When intermetallic LaOs (P63/mmc) is calculated with LDA, the calculated energy gap is 0.00 eV.

We ran r²SCAN on intermetallic LiPd2Al3 (P-3m1) and found that its cell volume per atom is 14.0 Å³/atom.

We ran r²SCAN on intermetallic RhGaAl (F-43m) and found that its incompressibility is 137 GPa.

We ran GGA-PBEsol on intermetallic TiNbMo (P3m1) and found that its incompressibility is 186 GPa.

We ran r²SCAN on barium thallium phosphide (Ba3Tl2P4) (C2/c) and found that its cell volume per atom is 31.1 Å³/atom.

We ran r²SCAN on lithium europium yttrium sulfide (LiEu2YS4) (Pnma) and found that its weighted surface energy of the Wulff shape is 0.51 J m-2, its area fraction of the dominant facet family in the Wulff shape is 66 %, its flatness of the equilibrium crystal shape is 1.01, its equilibrium crystal shape (ECS) elongation is 1.03, its degree of sphericity of the equilibrium crystal habit is 0.82 and its formation energy of a 5 nm nanoparticle is -2.142 eV per atom.

When ZnAl2Te2Se2 (C2) is calculated with r²SCAN+rVV10, the incompressibility is 42 GPa.

When Ru2GeSi (Pmma) is calculated with r²SCAN, the ΔHf is -0.42 eV per atom.

When TiTa6V12WS38 (P3) is calculated with r²SCAN, the total magnetic moment per atom is 0.00 μB/atom.

We ran r²SCAN+rVV10 on NiAs-type chromium antimonide and found that its maximum on-site magnetic moment is 3.19 μ_B, its net magnetization is 0.00 T, its unsigned degree of spin polarisation at EF is 0.00 % and its energy of the lowest non-ferromagnetic order relative to the ferromagnetic state is -86 meV per magnetic atom. Experimentally, it has an ordered moment of 2.8 μB (NiAs type, for Cr, neutron diffraction).

We ran r²SCAN on Ba15V32Sb2O83(SeO3)15 (Pm) and found that its density ρ is 4.39 g/cc, its E_compound − E_competing phases is 13 meV/atom and its atomization energy per atom is 5.35 eV per atom.

When Ti2CO (R-3m) is calculated with r²SCAN, the weighted surface energy of the Wulff shape is 1.68 J m-2, the area fraction of the dominant facet family in the Wulff shape is 83 %, the flatness of the equilibrium crystal shape is 1.19, the equilibrium crystal shape (ECS) elongation is 1, the degree of sphericity of the equilibrium crystal habit is 0.84 and the formation energy of a 5 nm nanoparticle is -1.807 eV per atom.

When ordered Cs0.5Rb0.5CdCl3 (Pmn21) is calculated with r²SCAN+rVV10, the total magnetic moment per atom is 0.00 μB/atom.

When a (001) slab of nickel iron telluride (Ni2FeTe4) (C2/m) (slab: large) is calculated with learned potential, on a structure that it relaxed and DFT didn't, the hydrogen adsorption energy predicted by a machine-learning interatomic potential on a structure optimised by the potential rather than by DFT is 0.55 eV, the sulfur adsorption energy predicted by a machine-learning interatomic potential on a structure optimised by the potential rather than by DFT is 0.73 eV and the adsorption energy of H relative to that of S from a machine-learned potential, on a structure relaxed with that potential rather than DFT is -0.18 eV.

We ran r²SCAN on hafnium tantalum tin carbide (Hf4Ta2Sn3C4) (P63/mmc) and found that its calculated energy gap is 0.00 eV.

We ran r²SCAN on the (122) surface of NaLi4Mg4Zn5BeAl5Te20 (I-4) and found that its surface formation energy is 0.35 J m-2.

When an intermetallic BaPdPtIn2(103) slab (P4/nmm) is calculated with r²SCAN, the electron work function is 3.48 eV.

When lithium niobium oxide (LiNb5O8) (P21/c) is calculated with HSE06 with spin-orbit coupling, the difference between the direct and fundamental band gaps (HSE06+SOC) is 0.05 eV and the HSE06 energy gap without minus with spin-orbit interaction is 0.00 eV.

We ran r²SCAN on Be4ZrN4 (P2/c) and found that its calculated energy gap is 2.46 eV.

We ran r²SCAN on Y2MgSe4 (Fd-3m) and found that its incompressibility is 56 GPa.

We ran HSE on calcium fluoride (P42/mnm) and found that its calculated smallest valence-to-conduction band separation at the same k-point is 8.98 eV. As measured, CaF2 (Fm-3m) has a smallest direct gap of 12.1 eV (far-UV reflectance).

When a (001) slab of beryllium nickel selenide (Be11NiSe12) (Fdd2) is calculated with r²SCAN, the surface formation energy is 0.33 J m-2.

When RbY2AsTe2 (P63/mmc) is calculated with the study of doping limits (r²SCAN+rVV10, against HSE06's band edges), the p-type doping limit above the VBM is -0.15 eV and the n-type pinning energy below the CBM is -1.16 eV.

We ran HSE on HgOS (P1) and found that its calculated smallest valence-to-conduction band separation at the same k-point is 2.85 eV.